Task: estimate the HSE06 result for Sr3Ni3Ga4 in R3m.
Answer: calculated E_gap 0.00 eV

Task: estimate the PBEsol+DMFT result for the (10-10) surface of FeCo4Pt in P6/mmm (6.9 Å film).
Answer: calculated E_gap 0.00 eV

Q: What does HSE12s give for a (11-20)-oriented surface of V2CGe in R3m, #160 (5.9 Å film)?
A: The calculated E_gap is 0.00 eV.
In the lab, bulk V2CGe (MAX phase, P63/mmc) shows a band gap of 0 eV (a metal, no gap).

Task: estimate the PBEsol result for CaHgO2 in C2/m, #12.
Answer: calculated E_gap 2.40 eV

Task: estimate the r2SCAN+SOC result for a (1 1 0)-oriented surface of BaSr4Ca8 in C2/m, #12 (15.5 Å film).
Answer: calculated E_gap 0.00 eV

Q: What does HISS give for a (1 0 1)-oriented surface of V8Sn in I4/mmm, #139 (8.6 Å film)?
A: The calculated E_gap is 0.00 eV.

Task: estimate the HSEsol result for a (11-20)-oriented surface of YLuO3 in R3c, #161 (11.4 Å film).
Answer: calculated E_gap 4.64 eV

Task: estimate the r2SCAN result for a (10-10)-oriented surface of SnAs (tin arsenide) in P63/mmc, #194 (13.7 Å film).
Answer: calculated E_gap 0.00 eV

Q: What does r2SCAN give for Nb2Ga in I4/mmm, #139?
A: The calculated E_gap is 0.00 eV.

Task: estimate the HSE06+D3 result for an isolated sheet of Hf2PtS3Se3 in Cm, #8 (2 layers).
Answer: calculated E_gap 1.56 eV

Task: estimate the HSE03 result for a (11-20)-oriented surface of RhCoCu2Al6 in P3m1, #156 (4.1 Å film).
Answer: calculated E_gap 0.00 eV

Q: What does HSE06 give for Ba3As in R-3m, #166?
A: The calculated E_gap is 0.00 eV.

Task: estimate the r2SCANh result for ordered BaMg2Sb0.5As0.5Bi in Cm, #8.
Answer: calculated E_gap 1.42 eV

Task: estimate the HSE06 result for the (001) surface of RbSb in P212121 (12.7 Å film).
Answer: calculated E_gap 1.31 eV
Experimentally, bulk RbSb (P212121) has a band gap of 0.88 eV.

Task: estimate the HISS result for a (11-20)-oriented surface of MgLa2VO6 in R-3, #148 (8.3 Å film).
Answer: calculated E_gap 3.81 eV

Task: estimate the HSE06 result for a (100) thin film of Ag3Sn (about 9 Å thick ({11-20} on the underlying hexagonal axes), with Au for the outermost Ag).
Answer: calculated E_gap 0.00 eV

Q: What does r2SCAN give for a (0 1 0)-oriented surface of Cu2HfS3 in P21/m, #11 (3.6 Å film)?
A: The calculated E_gap is 1.37 eV.

Q: What does HSE06 give for a (11-20)-oriented surface of NaCd4As3 in R-3m, #166 (4.4 Å film)?
A: The calculated E_gap is 1.19 eV.

Q: What does HSE06 give for a (1 0 0)-oriented surface of Au2Cu8Si in C2/m, #12 (12.7 Å film)?
A: The calculated E_gap is 0.00 eV.

Task: estimate the PBEsol result for a (1 0 0)-oriented surface of ordered Rb0.5Li0.5Br in Immm, #71 (4.3 Å film).
Answer: calculated E_gap 4.44 eV

Q: What does LAK give for an isolated sheet of Sb2SeTe2 in C2/m, #12 (2 layers)?
A: The calculated E_gap is 0.66 eV.
In experiments on bulk Sb2SeTe2 (alloy, R-3m), the band gap is 0.38 eV (4.2 K, infrared transmission).

Q: What does HSE06 give for a (1 0 0)-oriented surface of RuCo2Ni3Al6 in P2/m, #10 (12.1 Å film)?
A: The calculated E_gap is 0.00 eV.

Task: estimate the HSE06 result for MgScZnIn in F-43m, #216.
Answer: calculated E_gap 0.00 eV

Q: What does HISS give for a (0 0 1)-oriented surface of ScTi3 in Pmmn, #59 (5.2 Å film)?
A: The calculated E_gap is 0.00 eV.